Computed values

| Formula | Space group | System | Method | Mean atomic volume [A^3/atom] | experimental value |
|---|---|---|---|---|---|
| InGaO₃ | Pnma | - | r2SCAN | 11 | InGaO3 (P63/mmc): volume 11.42 Å³/atom (diffraction) |
| ZrAs₃ | Pnma | - | r2SCAN+D4 | 21 | - |
| MgS | P4mm | - | r2SCAN | 18 | MgS (Fm-3m): volume 17.61 Å³/atom (diffraction) |
| K₃Nb₁₄Bi₄ | P4/mmm | no spin | r2SCAN+rVV10 | 28 | - |
| Hf6W3Mo2Re6Zn | C2 | - | r2SCAN | 17 | - |
| Bi₃Te₂Se | P-3m1 | - | r2SCAN+D4 | 34 | - |
| K₆ZnAs₂Te | R-3m | - | r2SCAN+rVV10 | 38 | - |
| Ca₁₀As₂S₇ | P2₁/c | - | r2SCAN | 25 | - |
| Aurivillius-phase SrBi2Ta2O9 | Cmc21 | - | r2SCAN | 14 | volume 13.64 Å³/atom (diffraction) |
| CsBa₆HfRu₄O₁₈ | P3m1 | - | r2SCAN+rVV10 | 15 | - |
| Zn2Ga2O5 | Cmcm | - | r2SCAN | 12 | - |
| NaLiTlMgSbSe₄ | R3m | - | r2SCAN | 25 | - |
| MoO₃ | C2 | - | r2SCAN | 15 | MoO3 (Pnma): volume 12.69 Å³/atom (diffraction) |
| Ag2AlBO4 | I-4 | - | r2SCAN | 11 | - |
| Ba11As4Se5 | C2 | - | r2SCAN | 36 | - |
| K₂SeS₄ | P2₁2₁2 | - | rev-vdW-DF2 | 32 | - |
| Ca₄IrO₆ | R-3c | - | r2SCAN | 13 | volume 12.59 Å³/atom (293 K, diffraction) |
| Ni3MnO4 | I4/mmm | - | r2SCANh | 9 | - |
| LiCa3CoO6 | R-3c | - | r2SCAN | 11 | - |
| Sm3Er2Pt2Pb | I-42m | - | r2SCAN | 26 | - |
| GaOBr | Pca21 | - | HSE06+D3 | 21 | - |
| La₂Zn₁₇ | R-3m | - | r2SCAN | 16 | volume 16.89 Å³/atom (diffraction) |
| PbCuZn7Co15S32 | R3m | - | r2SCAN | 16 | - |
| Rb₂CdO₂ | P2/c | - | r2SCAN | 23 | - |
| MoSi₂N₄ | P6₃/mmc | - | r2SCAN+rVV10 | 10 | - |
| Mn₂Fe₂Rh₅Hg₃ | I-4m2 | - | r2SCAN | 16 | - |
| V₂O₅ | P4/n | no spin | r2SCAN+U | 13 | V2O5 (Pmmn): volume 12.80 Å³/atom (292 K, diffraction) |
| CaSc2Se4 | R-3m | - | HSE06+D3 | 23 | - |
| MnIn₁₅Te₇Se₁₆I | Cm | - | r2SCAN+rVV10 | 34 | - |
| V₅S₉ | Cm | - | r2SCAN | 18 | - |
| HfTa3Si2 | Cmmm | - | r2SCAN | 17 | - |
| Bi₂NiO₄ | P2₁/c | - | r2SCAN+rVV10 | 15 | - |